DFT-PBEsol predicts that Fe2 Mn1 Ni9 [P3̄m1] (under uniaxial strain of +0.75% in the [11̄00] direction) has a net magnetization of 1.18 μ_B/atom.

DFT-PBE gives MoRu3 [P3m1] an electronic DOS in a window of about ±0.4 eV centered on the Fermi energy of 0.942 states/eV per atom.

DFT-PBE predicts that Ge5 N8 Si1 [Pm] (sheared by +2.25% between the [010] and [001] axes) (remark: doubtful) has a harmonic mean of the directional hole effective masses of 8.757 m₀.

PET-OMat-S (machine-learned potential) predicts that Co2 Cu3 Ni3 [P4̄m2] has an elastic stiffness constant C44 of 105.2 GPa, a νH of 0.320, a longitudinal acoustic velocity (polycrystalline average) of 5.534 km/s, a transverse sound velocity vt of the polycrystalline aggregate of 2.846 km/s and a θD from elastic constants of 424.6 K.

HSE06@PBE predicts that Al2 Ga1 In1 Se6 [R3] (sheared by +3.38% between the [0001] and [11̄00] axes) has a theoretical VBM–CBM gap of 0.98 eV.

DFT-PBE predicts that Co1 Fe3 Li4 O8 [R3̄m] (under uniaxial strain of -1% in the [0001] direction) has a theoretical VBM–CBM gap of 0.00 eV.

DFT-PBEsol predicts that Ag1 La1 O4 Ti1 [I4mm] has a cell volume per atom of 12.8 A^3/atom. Experimentally, Ag1 La1 O4 Ti1 (P4/nmm) has a volume of 13.31 Å³/atom (diffraction).

DFT-PBEsol gives Hf2 O8 Ta1 Y1 [I4̄] a cell volume per atom of 11.3 A^3/atom.

WC predicts that Ge1 Ni2 [P6₃/mmc] (biaxial ε∥ = -2%, (0001) plane) has a cell volume per atom of 11.3 A^3/atom.

DFT-PBE gives NbCrCSi [R3m] (at 6 GPa) a cell volume per atom of 12.2 A^3/atom.

SevenNet-l3i5 (machine-learned potential) gives Au1 Mn3 Zn4 [Cmmm] (remark: without LO-TO splitting) an ω_max(Γ) of 236 cm^-1.

DFT-PBE predicts that Al1 In5 Sb6 [Cm] (ε = +1.5% along [010], all other strain components zero) has a ΔE vs. the undeformed cell of 1.477 meV per atom and a uniaxial tensile stress (negative in compression) of 0.918 GPa.

DFT-PBEsol predicts that Ge3 Si3 Sn2 [Cm] has a formation energy from the elements of 0.09 eV per atom.

DFT-PBEsol predicts that orthorhombic LaMnO₃ (biaxial ε∥ = +1.6%, (001) plane) has an electronic DOS in a window of about ±0.4 eV centered on the Fermi energy of 0.212 states/eV per atom, a near-EF spin polarization of 14.09 %, a maximum local spin moment of 3.206 Bohr magnetons, a ΔE vs. the undeformed cell of 3.207 meV per atom and an average in-plane stress (tensile positive) of 2.914 GPa. When unstrained LaMnO3 (perovskite, Pnma) is measured, the ordered moment is 3.9 μB (for Mn).

PBE+D3(BJ) predicts that Bi1 Se4 Ta1 [P6̄m2] has a cell volume per atom of 24.1 A^3/atom.

PET-OMat-S (machine-learned potential) predicts that Ge3 Pd2 Pt4 [Amm2] has a wavenumber of the lowest-lying optical phonon at the Brillouin zone centre (negative if imaginary) of 46.81 cm^-1.